Computed values

formula & space group & case & measured & functional & remark & result \\
\hline
Rh3TlSnS2 & No. 166 & - & - & r2SCAN+rVV10 & - & net moment 0.0 μB per atom \\
NbAu2 & No. 191 & - & volume 16.89 Å³/atom (diffraction) & r²SCAN & - & volume 17 Å³ per atom \\
Rb2BaTa2O7 & No. 139 & - & - & r²SCAN & - & binding energy of a hydrogen-like donor 18.1 meV; orbital radius of a hydrogen-like donor 10.0 Å; static permittivity that screens a point charge 40.3 \\
Ti7VN8 & Fm-3m & - & - & r2SCAN+rVV10 & - & volume 9 Å³ per atom \\
Hg4Se3S & No. 154 & (10-10) surface & - & r2SCAN+rVV10 & - & surface energy 0.3 J/m² \\
barium hexatitanate (BaTi6O13) & No. 2 & - & - & HSE & - & calculated band gap 4.4 eV \\
Ca7TiN6 & No. 72 & - & - & r²SCAN & - & shear modulus 49 GPa; Young's modulus 125 GPa \\
Ba2Cu2HfSe5 & No. 12 & - & - & a search for surface states (r2SCAN) & may differ on a face or cut of like energy & calculated reach of empty surface states into the gap 0.00 eV; calculated reach of filled surface states into the gap 0.00 eV; calculated part of the gap that surface states fill 0.00 eV \\
chalcopyrite silver gallium telluride & - & (110) surface & - & band alignment (HSE06, as a correction to r2SCAN+rVV10) & - & margin for making hydrogen at pH 7 by HSE06 0.07 eV; margin for making oxygen at pH 7 by HSE06 0.09 eV; limiting margin for splitting neutral water by HSE06 at the most stable face 0.07 eV \\
Cu8As & No. 63 & (010) surface & - & r²SCAN & - & surface energy 1.0 J/m² \\
barium cuprate (BaCuO2) & No. 63 & (111) surface & - & r²SCAN & on (111), next to Ba and O & barrier to splitting adsorbed H2 in r2SCAN 0.36 eV; barrier to splitting gaseous H2 in r2SCAN 0.27 eV; energy of H2's fragments side by side in r2SCAN 0.26 eV; transition-state energy for splitting H2 in r2SCAN 0.27 eV \\
Ba3Bi2Te2S4 & No. 166 & - & - & vdW-DF-cx & - & energy of formation -1.3 eV per atom \\
Sc4C5 & No. 55 & - & - & r²SCAN & - & calculated band gap 0.0 eV \\
ThCo2Al5 & No. 71 & (001) surface, NSP calculation & - & r²SCAN & - & work function 3.7 eV \\
Y2HgTl & No. 225 & (211) surface & - & r²SCAN & - & work function 3.4 eV \\
Ca2AgGa & No. 38 & - & - & r²SCAN & - & shear modulus 14 GPa; Young's modulus 38 GPa \\
Zr2GeN & No. 194 & Rh at infinite dilution & - & r²SCAN & - & heat of solution of Rh on Ge's site -0.18 eV; heat of solution of Rh on Ge's site at saturation 1.08 eV; change of volume by one atom of Rh on Ge's site 0.2 Å³ \\
Ag8Cd4GeSi3S16 & I-4m2 & - & - & r2SCANh & - & energy of formation -0.6 eV per atom \\
Ca2Ag5Zn5 & No. 47 & neutral zinc monovacancy, Zn-rich conditions & - & r2SCAN+rVV10 & - & defect formation energy 1.0 eV \\
Sc8Te & No. 139 & - & - & r2SCAN+rVV10 & - & net moment 0.0 μB per atom \\
Sc2Au2Sn & No. 127 & (111) surface & - & r²SCAN & - & surface energy 1.2 J/m² \\
ThRu2P2 & Pnma & - & - & r2SCAN+rVV10 & - & energy of formation -1.1 eV per atom \\
Rb8Na16Sb7AsSe32 & No. 121 & (101) surface & - & r²SCAN & - & surface energy 0.3 J/m² \\
indium monosulfide (InS) & No. 139 & interstitial hydrogen & - & r2SCAN, against HSE06's band edges & - & formation energy of interstitial H⁺ at the valence-band top 0.99 eV \\
La3AgSn3 & No. 63 & (001) surface & - & r²SCAN & - & surface energy 0.7 J/m² \\
CaTi4N6 & No. 63 & - & - & r²SCAN & - & volume 11 Å³ per atom \\
ScAg3Zn8 & P3m1 & - & - & r²SCAN & - & energy of formation -0.1 eV per atom \\
YHf4N6 & No. 63 & - & - & r²SCAN & - & shear modulus 140 GPa; Young's modulus 349 GPa \\
BaLaMgRuO6 & No. 82 & (100) surface & - & r²SCAN & - & ionization potential 5.5 eV \\
kagome iron monostannide & No. 191 & - & ordered moment 1.5 μB (hexagonal, for Fe, neutron diffraction) & r²SCAN & - & largest atomic moment 2.60 μB; magnetisation 0.76 T; size of the spin polarisation at Fermi level 7 %; lead of parallel spins over the best other order 12 meV per magnetic atom \\
V12Ni & No. 166 & (10-11) surface & - & r²SCAN & on (10−11), next to V & energy of H2's fragments side by side in r2SCAN -1.52 eV \\
Ca5Si3 & No. 140 & face: (0 0 1), rich: Ca & - & r²SCAN & - & surface energy of the lowest termination of (001) at the Ca-rich limit 0.67 J/m²; work function of the lowest termination of (001) at the Ca-rich limit 3.11 eV \\